Simulation summary

| formula | symmetry | case | functional | remark | result | observed |
|---|---|---|---|---|---|---|
| C1 Ge2 Si2 Sn1 | Imm2, #44 | - | PET-MAD-S 1.6 (machine-learned potential) | - | formation energy 0.34 eV per atom | - |
| AlInGa2N2As2 | Pm | +4.5% biaxial strain in the (001) plane | r2SCAN+SOC | - | theoretical smallest direct gap 0.240 eV | - |
| YGaCO | R-3m | - | r2SCAN-L | doubtful: it includes the strain energy of another functional's geometry | formation energy -1.50 eV per atom | - |
| Al1 Mn1 Mo1 | I4mm, #107 | - | HISS | - | elastic Debye temperature 598.0 K | - |
| NbW4Mo | P3m1 | - | LDA+SOC | - | theoretical band gap 0.00 eV | - |
| Pd3In | Pmmn | - | r²SCAN | - | lowest optical phonon at the zone centre (negative if imaginary) 65.71 cm⁻¹ | - |
| Ga1 N3 Sc1 Y1 | P3m1, #156 | +0.5% uniaxial strain along [1-100] | ωB97X | - | theoretical band gap 6.42 eV | - |
| MoOBr2Cl2 | P1 | - | vdW-DF3-opt2 | - | theoretical band gap 0.74 eV | - |
| Li2Be2PSb | P4mm | - | HSE | - | theoretical band gap 1.15 eV | - |
| Al3 As1 Ga1 P3 | Pmm2, #25 | - | r²SCAN | - | transverse speed of sound in a polycrystal 4.044 km/s; elastic Debye temperature 484.6 K | - |
| In4GeS3 | I4/mmm | - | r²SCAN | - | density of states within about 0.2 eV of the Fermi level 0.250 states/eV per atom | - |
| Cs1 Hg1 Na1 Te2 | I-4m2, #119 | - | r²SCAN | - | hole mass (harmonic mean over directions) 0.297 m_e | - |
| C2 N4 Ti3 V3 | P3m1, #156 | - | GGA-PBEsol | - | lowest optical phonon at the zone centre (negative if imaginary) 120.1 cm⁻¹ | - |
| Ba4 Br1 I4 P1 | C2/m, #12 | +1.6% biaxial strain in the (100) plane | HSE | - | theoretical band gap 2.45 eV | - |
| BeZnGe2N4 | I-4 | at 4.5 GPa | GGA-PBEsol | without LO-TO splitting | highest zone-center phonon 766 cm⁻¹ | - |
| Ge1 Pb5 Sn2 | R3m, #160 | - | r2SCAN+SOC | - | density of states within about 0.2 eV of the Fermi level 0.188 states/eV per atom | - |
| Mo5 Ti3 | P-4m2, #115 | - | GGA-PBEsol | without LO-TO splitting | highest zone-center phonon 280 cm⁻¹ | - |
| Cs1 Se3 Y1 Zn1 | Cmcm, #63 | - | r²SCAN | - | lowest optical phonon at the zone centre (negative if imaginary) 36.19 cm⁻¹; mean lattice thermal conductivity at 300 K 1.421 W/(m K); mean lattice thermal conductivity at 300 K with a single isotope of each element 1.436 W/(m K) | - |
| LiTlCl2 | Cmcm | on the lattice of LiTlBr2 | r²SCAN | without LO-TO splitting | highest zone-center phonon 310 cm⁻¹ | - |
| Zn3N2 | P63/mmc | - | HSE | - | theoretical band gap 0.57 eV | Zn3N2 (Ia-3): optical gap = 1.28 eV (film, optical transmission) |
| Ni1 Sc1 | Cmcm, #63 | - | HSE | without LO-TO splitting | highest zone-center phonon 245 cm⁻¹ | - |
| BaO | P63mc | - | vdW-DF3-opt1 | - | volume 24.0 Å³ per atom | - |
| LiTiPdGa | F-43m | - | TPSS | - | volume 14.1 Å³ per atom | - |
| ZnGa₂Te₄ (zinc gallium telluride) | P-42m, #111 | - | LAK | - | volume 32.5 Å³ per atom | - |
| Ag2 In1 S4 Sc1 | I-4, #82 | - | r²SCAN | - | hole mass (harmonic mean over directions) 2.065 m_e; highest zone-centre vibration of the computed cell 348.6 cm⁻¹; energy of mixing from AgInS2 and AgScS2 in the I-42d structure 5.957 meV/atom | - |
| Br6 Hf1 Ru1 | P-31m, #162 | - | HSE06+D3 | - | highest zone-centre vibration of the computed cell 256.3 cm⁻¹ | - |
| Pd3 Si2 | R-3m, #166 | -1.2% biaxial strain in the (0001) plane | r²SCAN | - | strain normal to the (0001) plane 0.859 % | - |
| As2 B2 Ga1 Sb1 | P3m1, #156 | - | PET-MAD-S 1.6 (machine-learned potential) | - | elastic constant C44 57.27 GPa; Poisson's ratio (Hill average) 0.212; Vickers hardness (empirical estimate) 10.39 GPa; longitudinal speed of sound in a polycrystal 5.816 km/s; transverse speed of sound in a polycrystal 3.518 km/s; elastic Debye temperature 441.2 K | - |
| NaTl3Br4 | Cmmm | +3% uniaxial strain along [010], other dimensions held | r²SCAN | - | lowest optical phonon at the zone centre (negative if imaginary) 17.35 cm⁻¹; mean electronic relative permittivity 4.012; long-wavelength refractive index (mean over directions) 2.003 | - |
| Ir1 Mo2 Rh1 | P4/mmm, #123 | +2.4% biaxial strain in the (001) plane | MACE-MPA-0 (machine-learned potential) | - | volume 15.3 Å³ per atom | - |
| AlInGa2S4Se2 | P1 | - | r2SCAN+D3(BJ) | - | hole mass (harmonic mean over directions) 0.915 m_e | - |
| MgCdZnO3 | P3m1 | +1.5% uniaxial strain along [1-100] | r²SCAN | - | volume 13.3 Å³ per atom | - |